cubic HfO<sub>2</sub> (Fm-3m) was studied in LDA, where its mean atomic volume equals 10.3 A^3/atom. As measured, HfO2 (Fm-3m) has a volume of 11.15 Å³/atom (diffraction).

Within PET-OMat-S (machine-learned potential), Li4AuCuSb2 (R3m) (+3% biaxial strain in the (0001) plane, other dimensions held) is found to have a lowest Γ-point phonon frequency excluding acoustic modes (imaginary reported as negative) of 30.55 cm⁻¹.

Within LDA, SiSn (P63mc) is found to have a shear sound speed (polycrystalline) of 2.925 km s⁻¹ and a Debye temperature Θ<sub>D</sub> from the average sound velocity of 324.6 K.

Within r2SCAN+D3(BJ), α-AuO<sub>2</sub>F<sub>6</sub> (+1.5% equibiaxial strain in (001)) is found to have a maximum distance from F to its first-shell neighbors of 1.920 angstrom and an out-of-plane strain ε<sub>⊥</sub> for the (001) orientation of -1.399 %.

CrVO3 (R3) was studied in PBE, where its E<sub>f</sub> equals -2.08 eV/atom.

Within PBEsol, a sheet of Hf<sub>2</sub>TiSe<sub>3</sub>Te<sub>3</sub> (+1% in-plane biaxial strain) is found to have a DOS within ~0.2 eV of E<sub>F</sub> of 0.244 states/eV per atom.

Within PBE+U, Zn<sub>2</sub>FeGaO<sub>5</sub> (P6<sub>3</sub>/mmc) is found to have a maximum atom-resolved spin moment of 4.320 μB.

HfSSe (P3m1) was studied in LDA, where its calculated electronic band gap equals 0.44 eV.

Within PBE, fluorite-type CoSi<sub>2</sub> (remark: without LO-TO splitting) is found to have a highest phonon wavenumber at q = 0 (without LO–TO splitting) of 332 cm⁻¹.

Within PBE+D3(BJ), 1T-PtSe<sub>2</sub> (P-3m1) (remark: without LO-TO splitting) is found to have a highest phonon wavenumber at q = 0 (without LO–TO splitting) of 216 cm⁻¹.

Within PW91, MgNiO<sub>2</sub> (R-3m) is found to have a maximum atom-resolved spin moment of 1.547 μB.

HfZrSi<sub>2</sub>O<sub>8</sub> (I-4m2) was studied in HSE06@PBE, where its calculated electronic band gap equals 6.83 eV.

Within PET-OMat-S+D3(BJ) (machine-learned potential), Se (P3121) is found to have a mean atomic volume of 25.3 A^3/atom. In the lab, it shows a volume of 27.10 Å³/atom (diffraction).

Within PBE, Cu<sub>3</sub>NbSe<sub>3</sub>S (R3m) (-1% equibiaxial strain in (11-20)) is found to have a harmonic average of the effective mass of holes over crystal directions of 0.630 m0, a strain energy of 1.132 meV per atom and a mean biaxial stress (tension positive) of -0.719 GPa.

kotulskite (PdTe) was studied in MACE-MPA-0 (machine-learned potential), where its lowest Γ-point phonon frequency excluding acoustic modes (imaginary reported as negative) equals 55.93 cm⁻¹.

MgCd<sub>2</sub>SeTe<sub>2</sub> (P3m1) was studied in revPBE+D3 (remark: without LO-TO splitting), where its highest phonon wavenumber at q = 0 (without LO–TO splitting) equals 305 cm⁻¹.

Within PBE, ZrTaC2 (P4/mmm) is found to have a mean atomic volume of 12.0 A^3/atom.

Within PBE+D3(BJ), LiTi3S6 (P-3m1) (+3% biaxial strain in the (0001) plane) is found to have a mean atomic volume of 17.6 A^3/atom.

Within PET-MAD-S 1.6+D3(BJ) (machine-learned potential), K<sub>5</sub>AuPAs (P6<sub>3</sub>mc) is found to have a mean atomic volume of 32.4 A^3/atom.

Within PBEsol, ZrZn<sub>3</sub> (Pm-3m) is found to have a C<sub>44</sub> of 78.59 GPa, a Poisson's ratio from the Hill-averaged bulk and shear moduli of 0.295, a longitudinal sound velocity v<sub>l</sub> (polycrystalline) of 4.911 km s⁻¹, a shear sound speed (polycrystalline) of 2.648 km s⁻¹ and a Debye temperature Θ<sub>D</sub> from the average sound velocity of 348.6 K.

TiNb<sub>2</sub>N<sub>3</sub> (I4/mmm) (under uniaxial strain of +2% in the [110] direction) was studied in PBE, where its average transverse strain equals -0.309 %.

Within PBE+U, GdCoAl4 (Pmma) is found to have an E<sub>f</sub> of -0.51 eV/atom.

Mg2CoTa2O8 (C2/c) was studied in r2SCAN, where its magnetic moment equals 0.23 μB per atom.

Pb<sub>3</sub>CdS<sub>4</sub> (R-3m) was studied in PET-MAD-S 1.6 (machine-learned potential), where its E<sub>f</sub> equals -0.71 eV/atom.